Simulation summary

When palladium chloride in P6/m is calculated with PBE, the magnetic moment per atom is 0.00 μB per atom.

When TeSe2 in C2/m is calculated with r²SCAN+rVV10, the magnetic moment per atom is 0.00 μB per atom.

We ran r²SCAN+rVV10 on Mg7Bi in P-6m2 and found that its shear modulus G is 17 GPa and its Young modulus is 46 GPa.

When Au3Cs3Sb2 in R-3m is calculated with HSE06, the magnetic moment per atom is 0.00 μB per atom.

We ran PBE on BaCaO4Ti in P21/m and found that its magnetic moment per atom is 0.00 μB per atom.

We ran r2SCAN on full-Heusler InNi2Sc and found that its calculated electronic band gap is 0.00 eV.

When CaEu2H6 in P-6 is calculated with r²SCAN+U, with Eu²⁺ and U = 5 eV, the lowest empty 4f level in r2SCAN+U is 11.3 eV and the energy position of the topmost occupied 4f state from r²SCAN+U is 1.3 eV.

When lithium tungsten oxide in I-42d is calculated with r2SCAN, the magnetic moment per atom is 0.00 μB per atom.

When Li2FeO3 in P31 is calculated with r²SCAN+U, the site magnetic moment (max.) is 3.34 Bohr magnetons, the magnetization is 0.93 T and the energy gain of the FM state over the most stable alternative spin configuration is 26 meV per magnetic atom.

When CdPtSc in Cmcm is calculated with r2SCAN, the density is 10.34 g cm⁻³, the E_coh per atom is 4.48 eV atom⁻¹ and the density of states at the Fermi level is 0.59 per eV per atom.

We ran HSE06 on LuRhO3 in Pnma and found that its calculated electronic band gap is 2.80 eV. Measurements on LuRhO3 (Pnma) find a band gap of 2.2 eV (perovskite, approximate value).

We ran r2SCAN on GeLi2Zn in P63/mmc and found that its average volume per atom is 16.2 Å3/atom. When GeLi2Zn (F-43m) is measured, the volume is 14.28 Å³/atom (diffraction).